Q: What does PBEsol give for B2 LuAu (Pm-3m) (+1.5% biaxial strain in the (001) plane)?
A: The density of states within about 0.2 eV of the Fermi level is 0.482 states/eV per atom, the mean Fermi velocity is 7.097 10⁵ m/s, the Drude plasma energy (mean over directions) is 5.857 eV, the Drude plasma energy (in the basal plane) is 5.940 eV, the Drude plasma energy (along c) is 5.687 eV and the resistivity times mean free path, ρλ (mean over directions) is 11.46 10⁻¹⁶ Ω m².

Q: What does PET-OMAD-S (machine-learned potential) give for half-Heusler niobium iron antimonide?
A: The volume is 17.0 Å³/atom.

Task: estimate the PBEsol result for Cs4H3F (Pm-3m).
Answer: mean electronic relative permittivity 3.130, long-wavelength refractive index (mean over directions) 1.769 and birefringence (extraordinary less ordinary index) 0.000

Task: estimate the PBEsol result for In2GaN3 (P-3m1) (+3% biaxial strain in the (0001) plane).
Answer: lowest optical phonon at the zone centre (negative if imaginary) 29.26 cm⁻¹

Q: What does PBEsol give for ZnMgO<sub>2</sub> (P3m1, trigonal) (ε<sub>biax</sub> = -0.75% in the (0001) plane)?
A: The lattice constant a is 3.241 Å, the lattice constant c is 5.168 Å, the density is 4.298 g/cm³, the mean distance to the nearest neighbour is 1.966 Å, the shortest distance from Mg to its first shell of neighbours is 1.957 Å and the longest distance from Mg to its first shell of neighbours is 1.984 Å.

Task: estimate the PBEsol result for Ca<sub>2</sub>AsCl (R-3m, rhombohedral).
Answer: volume 25.8 Å³/atom

Q: What does r2SCAN+D3(BJ) give for B2NP (Cm) (-1.5% uniaxial strain along [010])?
A: The longest distance from N to its first shell of neighbours is 1.541 Å and the mean transverse strain is 0.233 %.

Task: estimate the r2SCAN result for wurtzite zinc monosulfide (7.5 GPa).
Answer: hole mass (harmonic mean over directions) 0.482 m_e
When ZnS (P63mc) at ambient pressure is measured, the hole mass is 0.49 m_e (in the basal plane, top).